formula; symmetry; system; method; result; expt.
ordered TiS1.5Se0.5; P3m1; biaxial ε∥ = -1.6%, (0001) plane; PBE+D3(BJ); "length of lattice vector a 3.331 angstrom; lattice parameter c 11.69 angstrom; density ρ 4.005 g cm⁻³; average distance from each atom to its closest neighbor 2.419 angstrom; shortest bond length from S to its first coordination sphere 2.380 angstrom; distance from S to its farthest first-shell neighbor 2.408 angstrom"; -
O2PbSn; P4/nmm; biaxial ε∥ = +0.8%, (001) plane; PBE+D3(BJ); "length of lattice vector a 3.963 angstrom; lattice parameter c 9.750 angstrom; density ρ 7.762 g cm⁻³; average distance from each atom to its closest neighbor 2.301 angstrom; shortest bond length from Pb to its first coordination sphere 2.325 angstrom; distance from Pb to its farthest first-shell neighbor 2.325 angstrom"; -
Pt2Al3; P-3m1; at 15 GPa; DFT-r2SCAN; "length of lattice vector a 4.101 angstrom; lattice parameter c 5.074 angstrom; density ρ 10.59 g cm⁻³; average distance from each atom to its closest neighbor 2.449 angstrom; shortest bond length from Al to its first coordination sphere 2.433 angstrom; distance from Al to its farthest first-shell neighbor 2.973 angstrom"; "Pt2Al3 (Ni2Al3 type, P-3m1) at ambient pressure: a = 4.208, c = 5.172 Å; Pt2Al3 (phase not stated) at ambient pressure: density = 9.862 g/cm³ (phase stable below 1794 K, X-ray)"
ordered Sn0.5Ge1.5SiN4; Pm; -; DFT-PBEsol; "length of lattice vector a 7.943 angstrom; cell length b 3.076 angstrom; lattice parameter c 8.066 angstrom; density ρ 4.876 g cm⁻³; average distance from each atom to its closest neighbor 1.802 angstrom; β (conventional cell) 119.3 deg"; -
B2 rubidium chloride; -; biaxial ε∥ = +3%, (111) plane; DFT-PBE; "length of lattice vector a 4.047 angstrom; density ρ 3.036 g cm⁻³; average distance from each atom to its closest neighbor 3.374 angstrom; shortest bond length from Cl to its first coordination sphere 3.374 angstrom; distance from Cl to its farthest first-shell neighbor 3.547 angstrom; lattice strain perpendicular to the (111) planes -2.603 %"; unstrained RbCl (phase not stated): density = 2.843 g/cm³ (150 K)
NbO4W; Pmn2_1; -; DFT-PBE; "length of lattice vector a 2.800 angstrom; cell length b 10.00 angstrom; lattice parameter c 4.990 angstrom; density ρ 8.099 g cm⁻³; average distance from each atom to its closest neighbor 2.000 angstrom; shortest bond length from O to its first coordination sphere 1.977 angstrom"; -
V3Sb2; R-3m; -1% biaxial strain in the (0001) plane; DFT-r2SCAN; "length of lattice vector a 5.436 angstrom; lattice parameter c 20.56 angstrom; density ρ 7.505 g cm⁻³; average distance from each atom to its closest neighbor 2.643 angstrom; shortest bond length from V to its first coordination sphere 2.583 angstrom; distance from V to its farthest first-shell neighbor 2.853 angstrom"; "unstrained V3Sb2 (Fe3Sn2 type, R-3m): density = 7.27 g/cm³ (X-ray density, X-ray diffraction); unstrained V3Sb2 (R-3m): a = 5.544, c = 20.353 Å (295 K, powder XRD)"
CdMnCl4; -; sheet; DFT-PBEsol; "length of lattice vector a 3.715 angstrom; cell length b 6.466 angstrom; average distance from each atom to its closest neighbor 2.537 angstrom; out-of-plane distance between the outermost atoms 2.845 angstrom; shortest bond length from Mn to its first coordination sphere 2.519 angstrom; distance from Mn to its farthest first-shell neighbor 2.529 angstrom"; -
C2N3Zr5; R-3m; -; DFT-PBEsol; "length of lattice vector a 3.257 angstrom; lattice parameter c 39.85 angstrom; density ρ 7.104 g cm⁻³; average distance from each atom to its closest neighbor 2.285 angstrom; shortest bond length from C to its first coordination sphere 2.274 angstrom; distance from C to its farthest first-shell neighbor 2.334 angstrom"; -
CrN3NbZr; Imm2; -; DFT-PBEsol; "length of lattice vector a 3.074 angstrom; cell length b 4.397 angstrom; lattice parameter c 9.183 angstrom; density ρ 7.441 g cm⁻³; average distance from each atom to its closest neighbor 2.119 angstrom; shortest bond length from Nb to its first coordination sphere 2.133 angstrom"; -
ordered BiTe0.5Se0.5; P3m1; uniaxial strain ε = +0.5% along [11-20]; PBE+D3(BJ); "length of lattice vector a 4.323 angstrom; lattice parameter c 23.07 angstrom; density ρ 8.310 g cm⁻³; average distance from each atom to its closest neighbor 3.015 angstrom; shortest bond length from Bi to its first coordination sphere 2.895 angstrom; distance from Bi to its farthest first-shell neighbor 3.366 angstrom"; -
ordered Hf0.5Ti0.5Ge; Cmmm; biaxial ε∥ = +1.5%, (100) plane; DFT-PBEsol; "length of lattice vector a 3.749 angstrom; cell length b 4.834 angstrom; lattice parameter c 7.586 angstrom; density ρ 8.977 g cm⁻³; average distance from each atom to its closest neighbor 2.636 angstrom; shortest bond length from Hf to its first coordination sphere 2.730 angstrom"; -
Sr2HfRuO6; C2/m; +2% biaxial strain in the (001) plane; DFT-PBE; "length of lattice vector a 10.06 angstrom; cell length b 5.812 angstrom; lattice parameter c 5.701 angstrom; density ρ 6.809 g cm⁻³; average distance from each atom to its closest neighbor 2.135 angstrom; shortest bond length from Sr to its first coordination sphere 2.587 angstrom"; -
BiCoMg2O6; Cmcm; -; PBE+U; "length of lattice vector a 8.056 angstrom; cell length b 11.75 angstrom; lattice parameter c 5.583 angstrom"; -
CuF11NiTi2; C2/m; -; PBE+U; "length of lattice vector a 8.797 angstrom; cell length b 6.464 angstrom; lattice parameter c 7.534 angstrom; β (conventional cell) 117.4 deg"; -
CaZnNI; R3m; -; DFT-PBE; "length of lattice vector a 3.657 angstrom; lattice parameter c 20.57 angstrom; density ρ 5.154 g cm⁻³; average distance from each atom to its closest neighbor 2.525 angstrom"; -